DFT results

Mg3As2 (#224)
functional: LDA
mean atomic volume: 22.7 Å³/atom
experiment: volume = 22.70 Å³/atom (diffraction)

Li5TaO5 (C2/m)
functional: PBEsol
mean atomic volume: 9.7 Å³/atom

AlIn2GaAs4 (P-42m)
functional: PBEsol
remark: without LO-TO splitting
top zone-centre optical mode: 335 cm-1

FeO (#225), +2.4% biaxial strain in the (111) plane
functional: r2SCAN
mean density of states in a window of roughly ±0.2 eV centred on EF: 0.634 states/eV per atom
mean magnitude of the group velocity on the Fermi surface: 3.019 10⁵ m/s
spin polarization ratio near the Fermi energy: -99.83 %
largest on-site spin moment: 3.681 μB
strain energy: 7.706 meV per atom
mean in-plane stress (negative in compression): 5.364 GPa
experiment: FeO (Fm-3m): ordered moment = 4.03 μB (for Fe, for the composition Fe₀.₉₉O, at 8 K, by neutron diffraction, on a powder)

Sr3O2Se (#164)
functional: HSE06@PBE
calculated Eg (direct): 2.897 eV

NbMo2 (#164), +1.5% shear strain between [1-100] and [0001]
functional: PBE
remark: without LO-TO splitting
top zone-centre optical mode: 233 cm-1

Mg2Cd2ZnHgTe6 (#5), -1% biaxial strain in the (100) plane
functional: r2SCAN
length of lattice vector a: 6.541 angstrom
b-axis length: 19.13 angstrom
unit-cell parameter c: 6.396 angstrom
theoretical density: 5.415 g/cm^3
mean nearest-neighbour distance: 2.744 angstrom
distance from cadmium to the closest atom in its first coordination shell: 2.818 angstrom

ordered GeS0.25Se0.5Te0.25 (#6), +4.5% uniaxial strain along [010], other dimensions held
functional: LDA
electron effective mass: 0.23 m_0

Ru3PtRh2 (#156), -3% biaxial strain in the (0001) plane, other dimensions held
functional: LDA
remark: doubtful
strain energy: 67.55 meV per atom

MoAg (#65), -1% biaxial strain in the (100) plane
functional: MACE-MPA-0 (machine-learned potential)
remark: without LO-TO splitting
top zone-centre optical mode: 178 cm-1

MgMnO2 (#156)
functional: rigid-ion Morse (force field)
remark: without LO-TO splitting
top zone-centre optical mode: 676 cm-1

1T-SnS2, -3.6% uniaxial strain along [1-100], other dimensions held
functional: PBE+D3
strain energy: 12.44 meV per atom
uniaxial stress σ (positive in tension): -4.888 GPa

CaSrZr2O6 (P4/mmm)
functional: SCAN
electron effective mass: 0.52 m_0

TiGeO4 (#216)
functional: BLYP
mean atomic volume: 23.8 Å³/atom

AgCuO (#67), at 2.5 GPa
functional: PBEsol
remark: without LO-TO splitting
top zone-centre optical mode: 670 cm-1

K3As5O9 (P31m)
functional: r2SCAN
remark: without LO-TO splitting
top zone-centre optical mode: 857 cm-1

WTi2VO8 (Cmm2)
functional: r2SCAN
length of lattice vector a: 6.524 angstrom
b-axis length: 6.609 angstrom
unit-cell parameter c: 5.939 angstrom
theoretical density: 5.947 g/cm^3
mean nearest-neighbour distance: 1.937 angstrom

CaHfH6 (#12)
functional: PET-OMAD-S (machine-learned potential)
E_form: -0.43 eV per atom

TaRuIrCo (#47), -0.8% uniaxial strain along [100]
functional: r2SCAN
length of lattice vector a: 3.738 angstrom
b-axis length: 3.815 angstrom
unit-cell parameter c: 3.865 angstrom
theoretical density: 16.06 g/cm^3
mean nearest-neighbour distance: 2.671 angstrom
distance from ruthenium to the closest atom in its first coordination shell: 2.671 angstrom

Cs2PtC2 (#164), +3% uniaxial strain along [0001]
functional: PBEsol
strain energy: 20.39 meV per atom
uniaxial stress σ (positive in tension): 7.403 GPa

Ag3Al (#225)
functional: MACE-MPA-0 (machine-learned potential)
mean atomic volume: 17.1 Å³/atom

In4Ga4S3Se5 (P3m1), +2.25% shear strain between [1-100] and [0001]
functional: HSE06@PBE
calculated energy gap: 1.23 eV

elpasolite Rb2KVF6
functional: HSE03
largest on-site spin moment: 1.882 μB

W3MoSe6Te2 (Pmm2)
functional: PBE
hole conductivity effective mass (directional harmonic mean): 0.945 m_0

KAg2AuO2 (Imm2)
functional: r2SCAN+D4
remark: doubtful: it includes the strain energy of another functional's geometry
E_form: -0.26 eV per atom

Re2VS4Se2, two-dimensional structure, +2% biaxial strain in its plane
functional: rev-vdW-DF2
calculated energy gap: 0.00 eV

ZrSi2O6 (#5)
functional: CHGNet 0.3.0 (machine-learned potential)
mean atomic volume: 17.1 Å³/atom

HfNbVWO8 (Pmmm)
functional: PBEsol
magnetization M: 0.18 μ_B/atom

ordered Ga0.75Al0.25N (#156), -0.8% uniaxial strain along [0001]
functional: PBEsol
electron effective mass: 0.21 m_0

BeO (F-43m), +1.6% biaxial strain in the (111) plane
functional: GW (G0W0 from PBE)
calculated Eg (direct): 9.685 eV
experiment: unstrained BeO (P63mc): band gap = 10.6 eV

CdPTe3 (#12)
functional: RPBE+D3
calculated energy gap: 0.34 eV

NbWV2O8 (P2/m), -1.5% uniaxial strain along [100]
functional: PBE
length of lattice vector a: 4.677 angstrom
b-axis length: 2.942 angstrom
unit-cell parameter c: 9.577 angstrom
theoretical density: 6.385 g/cm^3
mean nearest-neighbour distance: 1.969 angstrom
distance from oxygen to the closest atom in its first coordination shell: 1.930 angstrom